## B2 GaCo (110) (Pm$\bar{3}$m, cubic), 6.1 Å film
r²SCAN+rVV10 results
work function Φ: 4.94 eV

## NbSn2 (Fddd), (010) surface, 7.4 Å film
PBEsol results
work function Φ: 4.14 eV

## BiSbS3, Pb substituting for Bi in a sheet, 1 in 4
PBE results
work function Φ: 6.04 eV

## W (Im-3m), (111) surface, 3.6 Å film
r²SCAN+rVV10 results
work function Φ: 4.34 eV
lab value: work function 4.6 eV ((111) face, clean substrate before CO adsorption)

## Ti2AgCu (P4mm), (110) surface, 8.9 Å film
PBE results
work function Φ: 4.31 eV

## β-FeB (001) (Pnma, orthorhombic), 8.0 Å film
BLYP results
work function Φ: 4.20 eV
lab value: FeB (Pnma): work function 3.6 eV

## PtSn4 (Ccce), (001) surface, 9.6 Å film
PBE results
work function Φ: 4.21 eV
lab value: PtSn4 (orthorhombic PtSn4, Ccce): work function 4.7 eV (film, (010) face, photoemission secondary electron cut-off)

## SnKAs (10$\bar{1}$0) (P6$_{3}$mc, hexagonal), 10.7 Å film
rev-vdW-DF2 results
work function Φ: 3.21 eV

## hcp Li (0001), 15.0 Å film
LDA results
work function Φ: 3.36 eV
lab value: Li (Im-3m): work function 2.9 eV

## Cr$_{2}$C (10$\bar{1}$0) (P$\bar{3}$m1, trigonal), 12.1 Å film
PBEsol results
remark: doubtful
work function Φ: 3.68 eV

## Y$_{2}$C electride (11$\bar{2}$0), 9.0 Å film
LDA results
work function Φ: 2.95 eV
lab value: Y2C (R-3m): work function 2.9 eV (polycrystal, photoelectron spectroscopy)

## WC-type MoN (11$\bar{2}$0) (P$\bar{6}$m2, hexagonal), 8.6 Å film
PBEsol results
work function Φ: 4.42 eV
lab value: MoN (phase not stated): work function 5.33 eV (capacitor top electrode material)

## Co$_{2}$YGe$_{2}$ (100) (I4/mmm, tetragonal), 5.9 Å film
PBE results
work function Φ: 3.98 eV

## HfZrH4 (C2/m), (010) surface, 7.0 Å film
PBEsol results
work function Φ: 2.26 eV

## FeSb$_{2}$ (001) (Pnnm, orthorhombic), 6.2 Å film
PBE results
remark: doubtful
work function Φ: 4.00 eV

## RuWN (100) (P4/nmm, tetragonal), 4.2 Å film
vdW-DF-C09 results
work function Φ: 4.48 eV

## Pd (001), 17.6 Å film
rVV10 results
work function Φ: 5.39 eV
lab value: Pd (fcc (A1), Fm-3m): work function 4.99 eV

## Bi$_{2}$OSe$_{2}$, neutral vacancy on the Bi sublattice ($\mathrm{V_{Bi}}$) (4-fold site) in a sheet, 20-atom cell
r²SCAN results
remark: doubtful
work function Φ: 5.58 eV

## Sn$_{3}$SeTe$_{2}$ (10$\bar{1}$0) (P$\bar{3}$m1, trigonal), 3.8 Å film
HSE06 results
remark: doubtful
work function Φ: 4.35 eV

## GaIn$_{2}$SeS$_{3}$ (P3m1, trigonal), ultrathin sheet, 1 layer
r²SCAN+D3(BJ) results
remark: doubtful
work function Φ: 3.78 eV

## CoTi, (110) film, about 8 Å thick, with Zr for the outermost Ti
PBEsol results
work function Φ: 3.55 eV

## TaVC$_{2}$ (10$\bar{1}$0) (R$\bar{3}$m, rhombohedral), 4.4 Å film
PBEsol results
work function Φ: 4.12 eV

## Fe$_{3}$Mo (0001) (P6$_{3}$/mmc, hexagonal), 8.1 Å film
PBEsol results
work function Φ: 5.19 eV

## Co, slab cut parallel to the (111) plane, about 8 Å thick, with Ni for the outermost Co
PBE results
work function Φ: 4.88 eV